Computed values

monoclinic K<sub>2</sub>CeMgTe<sub>4</sub> (P2/m, no. 10) was studied in r²SCAN+rVV10, where its volume equals 34.5 Å^3/atom.
MgGa8 (I4/mmm) was studied in r²SCAN, where its volume equals 17.9 Å^3/atom.
hexagonal HfZr<sub>2</sub> (P-62m, no. 189) was studied in r²SCAN, where its volume equals 23.1 Å^3/atom.
Zr4Ta2In3N3 (C2/c) was studied in r²SCAN, where its volume equals 16.6 Å^3/atom.
Within r²SCAN, rhombohedral Y<sub>3</sub>MgRh<sub>4</sub> (R-3m, no. 166) is found to have a volume of 18.7 Å^3/atom.
triclinic Ag<sub>6</sub>MgMo<sub>10</sub>O<sub>33</sub> (P1, no. 1) was studied in r²SCAN+U, where its volume equals 13.7 Å^3/atom.
Within r²SCAN, tetragonal CaNiGe (P4/nmm, no. 129) is found to have a volume of 19.1 Å^3/atom.
CsBeP (C2/m) was studied in r²SCAN+rVV10, where its volume equals 26.6 Å^3/atom.
tetragonal Ti<sub>3</sub>PtGa<sub>2</sub> (P4/mmm, no. 123) was studied in r²SCAN, where its volume equals 15.5 Å^3/atom.
VNi5Ir6 (Immm) was studied in r²SCAN, where its volume equals 12.6 Å^3/atom.
tetragonal HfRuRh<sub>2</sub>B (P4/mmm, no. 123) was studied in r²SCAN, where its volume equals 13.7 Å^3/atom.
monoclinic La<sub>6</sub>Ag<sub>3</sub>N (P2<sub>1</sub>/c, no. 14) was studied in r²SCAN, where its volume equals 29.4 Å^3/atom.
orthorhombic Li<sub>2</sub>BaPH (Cmcm, no. 63) was studied in r²SCAN, where its volume equals 17.8 Å^3/atom.
Within r²SCAN, Co5Si (P4/mmm) is found to have a volume of 10.7 Å^3/atom.
Within r²SCAN, orthorhombic Ca<sub>5</sub>YZn<sub>6</sub> (Cmmm, no. 65) is found to have a volume of 24.0 Å^3/atom.
monoclinic Y<sub>3</sub>SiTe<sub>2</sub> (C2/c, no. 15) was studied in r²SCAN+rVV10, where its volume equals 27.7 Å^3/atom.
orthorhombic MoRh<sub>2</sub>Ir (Cmcm, no. 63) was studied in r²SCAN, where its volume equals 14.1 Å^3/atom.
Within r²SCAN+U, monoclinic AgFe<sub>2</sub>F<sub>8</sub> (C2/m, no. 12) is found to have a volume of 12.4 Å^3/atom.
Within r²SCAN, cubic ZrNiIrIn (F-43m, no. 216) is found to have a volume of 16.5 Å^3/atom.
Within r²SCAN, monoclinic Ba<sub>6</sub>PtO<sub>5</sub> (C2/m, no. 12) is found to have a volume of 23.1 Å^3/atom.
monoclinic RbCaCuH<sub>4</sub> (P2<sub>1</sub>/m, no. 11) was studied in r²SCAN, where its volume equals 15.3 Å^3/atom.
Ga2Te2IBr (Cm) was studied in r²SCAN+rVV10, where its volume equals 35.4 Å^3/atom.
orthorhombic ZrNiP<sub>2</sub> (Pnma, no. 62) was studied in r²SCAN, where its volume equals 15.2 Å^3/atom.
orthorhombic Ta<sub>3</sub>NiRu<sub>2</sub> (Cmmm, no. 65) was studied in r²SCAN, where its volume equals 15.2 Å^3/atom.
Within r²SCAN+rVV10, GdTeCl (P4/nmm) is found to have a volume of 25.7 Å^3/atom.
Within r²SCAN, Ni5Si3 (P63/mcm) is found to have a volume of 11.1 Å^3/atom.
Within r²SCAN, orthorhombic Dy<sub>3</sub>Rh<sub>3</sub>Ga<sub>8</sub> (Immm, no. 71) is found to have a volume of 17.7 Å^3/atom.
monoclinic CaCuP<sub>2</sub>O<sub>7</sub> (P2<sub>1</sub>/c, no. 14) was studied in r²SCAN+U, where its volume equals 11.8 Å^3/atom. Measurements on CaCuP2O7 (P21/c) find a volume of 11.77 Å³/atom (diffraction).
Na3GaSe3 (P21/c) was studied in r²SCAN+rVV10, where its volume equals 24.8 Å^3/atom.
orthorhombic LaCoZr<sub>2</sub>N<sub>4</sub> (Cmcm, no. 63) was studied in r²SCAN, where its volume equals 12.8 Å^3/atom.
Within r²SCAN, CaCo2AsN (Cmcm) is found to have a volume of 13.6 Å^3/atom.
orthorhombic Zr<sub>2</sub>Ni<sub>3</sub> (Cmce, no. 64) was studied in r²SCAN, where its volume equals 15.2 Å^3/atom.